Computed values

## NaCl-type SnSe(0 0 1) slab, 6.0 Å thick film
PBEsol results
electron affinity χ: 3.6 eV
expt.: SnSe (orthorhombic (GeS-type, Pnma)): electron affinity = 4.03 eV ((100) face, photoemission plus optical absorption)

## PbO in Pmn21, 2D sheet, 4L
PBE+D3(BJ) results
electron affinity χ: 2.7 eV

## α-TiCl3 in R-3, 2D sheet, 1 monolayer
r²SCAN+D3(BJ) results
electron affinity χ: 5.1 eV

## WSSe, 2D sheet
PBE results
remark: doubtful
electron affinity χ: 4.1 eV

## alpha-cristobalite SiO2(0 0 1) slab, 6.9 Å thick film
LDA results
electron affinity χ: 4.6 eV
expt.: SiO2 (phase not stated): electron affinity = 0.9 eV

## cotunnite-type SrH2(0 0 1) slab in Pnma, 18.0 Å thick film
HSE06@PBE results
electron affinity χ: 1.0 eV

## Al5GaN6 in P31m, (10-10) surface, 4.7 Å film
HSE06@PBE results
electron affinity χ: 3.1 eV

## KF in Fm-3m, (001) surface, 16.0 Å film
PBE+D4 results
electron affinity χ: 0.6 eV

## ZnHgCdTe3(1 0 0) slab in Imm2, 6.7 Å thick film
LDA results
electron affinity χ: 4.0 eV

## ordered In0.5Ga0.5Se in R3m, 2D sheet, 1 monolayer
PBE+D3(BJ) results
remark: doubtful
electron affinity χ: 4.4 eV

## wurtzite InP(11-20) slab, 6.3 Å thick film
r²SCAN results
electron affinity χ: 4.1 eV
expt.: InP (F-43m): electron affinity = 4.37 eV (approximate value)

## LiO4Br, sheet
PBEsol results
electron affinity χ: 4.9 eV